Calculated properties

Formula & Symmetry & Case & observed & Method & Remark & Result \\
\hline
MgBeSn₂P₄ & I-4, #82 & - & - & Boltzmann equation in r²SCAN+rVV10 & - & relative coherence contribution to the lattice thermal conductivity at 300 K (BTE, r2SCAN) 0.26 %; lattice thermal conductivity anisotropy ratio κ_max/κ_min at 300 K (BTE, r2SCAN) 1.05; lattice thermal conductivity along the least conductive direction at 300 K (BTE, r2SCAN) 19.61 W/m·K; mean relative phonon linewidth at 300 K (BTE, r2SCAN) 0.48 %; BTE-calculated mean phonon thermal conductivity κ_ph at 300 K using the r²SCAN functional 20.25 W/m·K \\
HfVO₄ & C2/m, #12 & - & - & Meep, on r²SCAN+U with the gap of HSE06 & - & 193 nm extinction ratio as a wire-grid polarizer 25.9 dB; transmission of the wire grid at 193 nm 30 % \\
In₃Al₅O₁₂ & Ia-3d, #230 & - & - & HSE06+D3 & - & net magnetization 0.0 μB/atom \\
BaC4O4 & I4/mcm & - & - & r²SCAN & - & lattice thermal conductivity along the a axis at 300 K from the Boltzmann transport equation with r2SCAN 3.05 W/m·K; lattice thermal cond. κ_latt ∥ b (T = 300 K, r2SCAN, Boltzmann eq.) 3.05 W/m·K; c-axis lattice thermal conductivity at 300 K from the Boltzmann transport equation with r2SCAN 4.49 W/m·K; phonon MFP at 50% of cumulative κ_L at 300 K from the Boltzmann transport equation with r2SCAN 36.4 nm; r2SCAN-BTE orientationally averaged lattice thermal conductivity at 300 K in the isotopically pure limit 3.54 W/m·K; 4-phonon to total scattering rate ratio for heat-carrying modes (phonon BTE, r2SCAN, 300 K) 13.5 % \\
anti-CdI2-type ditantalum carbide & - & - & volume 13.77 Å³/atom (293 K, diffraction) & r²SCAN & - & volume 14 Å3/atom \\
BaMgO2 & P3121 & (10-10) surface & - & r²SCAN & - & E_surf 1.1 J m⁻² \\
Li₈Au & I4/mmm, #139 & - & - & the Boltzmann equation for a metal (r²SCAN, scaled by Ziman's formula, with PBEsol's spin-orbit correction) & - & ρ_ph(77 K) from Ziman's formula (r2SCAN, with any SOC correction) 3.02 μΩ-cm \\
BeCdGe₂P₄ & I-4, #82 & - & - & r²SCAN & - & mass per unit volume 4.08 g/cm^3; energy relative to competing phases 44 meV/atom; cohesive energy 3.48 eV per atom \\
ThFe₄Al₈ (100) surface & I4/mmm, #139 & - & - & r²SCAN & - & E_surf 1.6 J m⁻² \\
GdNbO4 & C2/c & - & - & r²SCAN & - & volume 13 Å3/atom \\
AlSiSe₃ & P-31m, #162 & - & - & r²SCAN & - & electronic contribution to the dielectric constant from r2SCAN 6.49 \\
UCoSn & P-62m, #189 & - & - & r²SCAN & - & ratio of the second-largest to the largest principal plasma energy 0.67; integrated solar absorptance A_sol of an optically flat surface 46 %; visible light transmittance of a film 200 nm thick 0.00 %; −ε_1/ε_2 at 555 nm 0.00; 555 nm reflectivity 56 %; difference in reflectivity between polarization directions at a wavelength of 555 nm 6 points \\
La3NiGa10 & Immm & - & - & r²SCAN+rVV10 & - & volume 20 Å3/atom \\
Li₂MgGeTe₄ & I-4, #82 & - & - & HSEsol & - & net magnetization 0.0 μB/atom \\
C-type gadolinium(III) oxide (111) surface & - & - & - & r²SCAN & - & E_surf 1.0 J m⁻² \\
antiperovskite Pr₃InN & - & - & - & r²SCAN & - & mass per unit volume 6.98 g/cm^3; energy relative to competing phases -104 meV/atom; total DOS at the Fermi energy 0.36 per eV per atom \\
CuNi₃O₄ & Cmmm, #65 & - & - & r²SCAN+U & - & volume 9 Å3/atom \\
La2Rh2Sn & P4/mbm & - & - & r²SCAN & - & ω_p,min over all directions 3.31 eV; plasma frequency maximized over polarization directions 3.75 eV; Drude plasma frequency for E ∥ a 3.31 eV; plasma frequency along the b axis 3.31 eV; ħω_p,c 3.75 eV; root-mean-square Fermi speed ⟨v_F²⟩^(1/2) 4.35 10⁵ m/s \\
CaLa2Sb2 & I4/mmm & - & - & r²SCAN+rVV10 & - & mass per unit volume 5.62 g/cm^3; energy relative to competing phases 36 meV/atom; cohesive energy 4.49 eV per atom; total DOS at the Fermi energy 0.43 per eV per atom \\
lithium iron arsenide & P4/nmm, #129 & - & - & r²SCAN & - & net magnetization 0.0 μB/atom \\
Ra₃Ir₂O₉ & R-3c, #167 & - & - & r²SCAN & without scattering by spins & lattice thermal conductivity along the a axis at 300 K from the Boltzmann transport equation with r2SCAN 1.82 W/m·K; lattice thermal cond. κ_latt ∥ b (T = 300 K, r2SCAN, Boltzmann eq.) 1.82 W/m·K; c-axis lattice thermal conductivity at 300 K from the Boltzmann transport equation with r2SCAN 1.48 W/m·K; r2SCAN-BTE orientationally averaged lattice thermal conductivity at 300 K in the isotopically pure limit 1.72 W/m·K; largest eigenvalue of κ_lat (r2SCAN, phonon BTE, T = 300 K) 1.82 W/m·K \\
Ga₂GeS & I-42d, #122 & - & - & r²SCAN+rVV10 & - & lattice thermal conductivity along the a axis at 300 K from the Boltzmann transport equation with r2SCAN 10.92 W/m·K; lattice thermal cond. κ_latt ∥ b (T = 300 K, r2SCAN, Boltzmann eq.) 10.92 W/m·K; c-axis lattice thermal conductivity at 300 K from the Boltzmann transport equation with r2SCAN 10.80 W/m·K; phonon MFP at 50% of cumulative κ_L at 300 K from the Boltzmann transport equation with r2SCAN 121.1 nm; r2SCAN-BTE orientationally averaged lattice thermal conductivity at 300 K in the isotopically pure limit 11.12 W/m·K; 4-phonon to total scattering rate ratio for heat-carrying modes (phonon BTE, r2SCAN, 300 K) 8.4 % \\
CsGaS₂-mC16 (110) surface & C2/c, #15 & - & - & r²SCAN & - & E_surf 0.1 J m⁻² \\
SrGa4O7 & C2/c & - & - & HSE & - & calculated energy gap 4.4 eV \\